First-principles data

ZnCo3Te4O12 [P-1]; N12 (remark: not the ground state); E_form: -0.9 eV per atom
HfSn2S6 [P-31m, trigonal]; SCAN (remark: doubtful: it includes the strain energy of another functional's geometry); E_form: -0.8 eV per atom
Ti4NbAl5 [Cm, monoclinic], silicon on the aluminum site (next to 6 Al, 2 Nb and 4 Ti), 1 in 15; DFT-HSE06; density of states N(E) averaged over approximately EF ± 0.4 eV: 0.481 states/eV per atom
HgSbTeI [Cm, monoclinic]; DFT-HSE06; volume: 37 Å^3/atom
Hf5ZrC3N3 [P3m1, trigonal], molybdenum on the hafnium site (site 3 of 5), 1 in 15; PBEsol+DMFT; largest local d moment surviving at long times in the paramagnet: 0.133 Bohr magnetons; largest instantaneous d-shell magnetic moment: 1.748 Bohr magnetons
Cd5ZnSe6 [P31m, trigonal], (10-10)-oriented surface, 19.1 Å film; DFT-HSE06; computed Eg (direct): 2.022 eV
EuCa2SnPb3 [C2/c, monoclinic]; MACE-MPA-0 (machine-learned potential); highest zone-center phonon frequency of the computed cell: 157.9 cm-1; mixing energy relative to EuCa2Sn4 and EuCa2Pb4 in the Immm structure: 1.157 meV/atom
WRh8, (110) film, about 11 Å thick ({100} on the underlying cubic axes), with Pt for the outermost Rh; DFT-PBEsol; density of states N(E) averaged over approximately EF ± 0.2 eV: 0.945 states/eV per atom
Cs2SnHg2Te4 [C2/m, monoclinic]; DFT-HSE06; E_form: -0.6 eV per atom
LaIn2BiTe4 [P2/m, monoclinic], titanium on the bismuth site, 1 in 4; DFT-r2SCAN; lattice constant a: 7.866 Å; b-axis lattice constant: 4.551 Å; c: 8.291 Å; mean distance between the dopant and its 6 nearest neighbours: 2.933 Å; relative change in volume per atom: -1.980 %
FePt [C2/m]; DFT-r2SCAN; volume: 14 Å^3/atom; vs lab value: FePt (P4/mmm): volume = 13.80 Å³/atom (diffraction)
SrCaMgAsSb [Cmc21, orthorhombic]; PET-MAD-S 1.6 (machine-learned potential) (remark: without LO-TO splitting); top zone-centre optical mode: 276 cm-1
Ag3PSe4 [Pmn21, orthorhombic], (100)-oriented surface, 11.8 Å film; rVV10; E_vac − E_VBM: 5.3 eV
LaLuW3O12 [Cc, monoclinic]; DFT-r2SCAN; median optical transition energy E_med: 8.409 eV; mixing energy relative to La2W3O12 and Lu2W3O12 in the C2/c structure: 10.21 meV/atom
Pd7Ni5 [C2/m, monoclinic]; MEAM (force field); Voigt–Reuss–Hill shear modulus: 58.99 GPa; VRH-averaged elastic modulus E: 160.2 GPa; VRH Poisson's ratio: 0.358; polycrystalline longitudinal elastic wave velocity vl: 4.988 km/s; shear sound speed (polycrystalline): 2.344 km/s; Debye temperature from elastic constants: 330.8 K
HgB2SnO6 [R-3, rhombohedral]; vdW-DF3-opt2; computed largest energy gap near the Fermi level: 1.762 eV; computed energy of the lowest unoccupied state relative to the highest occupied state: 1.762 eV